First-principles data

According to r²SCAN, AcNi4Pb (space group Cmmm) has a volume of 17 Å³ per atom.
According to PBE+U, Ni2(AsO4)F (space group I41/amd) has a calculated lowest direct bandgap of 3.10 eV.
According to r²SCAN, BeMoO4 (space group C2221) has a heat of formation of -2.4 eV/atom.
At the r²SCAN level, SrLuCuSe3 (space group Cmcm) shows a net magnetic moment μ of 0.0 μB/atom.
At the r²SCAN+U+rVV10 level, RbMnBr3 (space group Pm-3m) shows a calculated bandgap energy of 3.6 eV.
Measurements on CaSe (Fm-3m) find a smallest direct gap of 4.9 eV. According to HSE06, NaCl-type CaSe has a calculated lowest direct bandgap of 4.01 eV.
According to r²SCAN, AgBiCr2O6 (space group R3) has a volume of 11 Å³ per atom.
In experiments on Ag2FeSnS4 (I-42m), the density is 4.77 g/cm³ (hocartite, calculated for ideal formula, X-ray cell). At the PBE level, stannite-type Ag2FeSnS4 shows a theoretical density of 4.65 g/cm³, an energy relative to competing phases of 87 meV/atom and an energy of cohesion of 3.43 eV/atom.
At the r²SCAN level, Th3O4TeSe (space group I4mm) shows a K_0 of 81 GPa.
At the r²SCAN+rVV10 level, Rb2CuTaS4 (space group Fddd) shows a heat of formation of -1.3 eV/atom.
According to r²SCAN+U, Hg2FeWO6 (space group C2/m) has a net magnetic moment μ of 0.0 μB/atom.
According to PBE, Rb2FeCl6 (space group I4/mmm) has a theoretical density of 2.84 g/cm³, an energy relative to competing phases of 24 meV/atom and an energy of cohesion of 2.97 eV/atom.
At the r²SCAN+rVV10 level, ClO2F (space group P1) shows a theoretical density of 2.23 g/cm³, an energy relative to competing phases of 12 meV/atom and an energy of cohesion of 2.27 eV/atom.
At the r²SCAN level, CaCo2Ni2B4 (space group P42mc) (treated as non-magnetic) shows a volume of 10 Å³ per atom.
Measurements on LiLuF4 (I41/a) find a density of 6.186 g/cm³ (scheelite, 300 K). According to r²SCAN+U, LiLuF4 (space group I41/a) has a theoretical density of 6.24 g/cm³ and an energy relative to competing phases of -23 meV/atom.
At the r²SCAN+rVV10 level, RbTl5O3 (space group P31m) shows a net magnetic moment μ of 0.0 μB/atom.
According to r²SCAN, NaCl3 (space group Cmcm) has a heat of formation of -1.1 eV/atom.
According to r²SCAN+rVV10, CuZn(OH)4 (space group Pc) has a maximum magnetic moment on an individual atom of 0.69 μB.
At the r²SCAN+rVV10 level, LiTaN2 (space group I41/amd) shows a net magnetic moment μ of 0.0 μB/atom.
At the r²SCAN level, EuRh5InAs2 (space group P4/mmm) shows a volume of 17 Å³ per atom.
At the r²SCAN level, CsHoF4 (space group C2/m) shows a theoretical density of 5.16 g/cm³ and an energy relative to competing phases of 36 meV/atom.
According to r²SCAN, PaN2 (space group C2/m) has a volume of 13 Å³ per atom.
As measured, NpF3 (P-3c1) has a density of 9.12 g/cm³ (298 K). At the r²SCAN+rVV10 level, NpF3 (space group P63/mmc) shows a theoretical density of 9.25 g/cm³, an energy relative to competing phases of 74 meV/atom and an energy of cohesion of 6.04 eV/atom.
At the r²SCAN+D4 level, Hf3Te2 (space group I4/mmm) shows a theoretical density of 10.43 g/cm³, an energy relative to competing phases of -35 meV/atom and a total DOS at the Fermi energy of 0.37 per eV per atom.
In experiments on TiO2 (phase not stated), the band gap is 3.2 eV (pure). According to PBE, TiO2 (space group P-62m) has a calculated bandgap energy of 0.9 eV.
At the r²SCANh level, olivine-type Ca2SiSe4 shows a calculated bandgap energy of 3.5 eV.
In the lab, KAuCl4 (P21/c) shows a formation enthalpy of -609 kJ/mol (isoperibol solution calorimetry). At the PBE level, KAuCl4 (space group I4/mcm) shows a heat of formation of -1.0 eV/atom.
At the r²SCAN+rVV10 level, Ba2TlPb5 (space group Amm2) (treated as non-magnetic) shows a heat of formation of -0.5 eV/atom.
At the r²SCAN level, Hf6CoGa2 (space group P-62m) shows a heat of formation of -0.4 eV/atom.
According to r²SCAN, SrFe2O4 (space group Cc) has a theoretical density of 4.26 g/cm³ and an energy of cohesion of 5.36 eV/atom.
At the r²SCANh level, TlSr2TaO6 (space group R-3) shows a calculated lowest direct bandgap of 4.16 eV, a theoretical density of 7.83 g/cm³ and an energy relative to competing phases of 13 meV/atom.
At the r²SCAN level, MnCoSb (space group R-3m) shows a heat of formation of -0.2 eV/atom.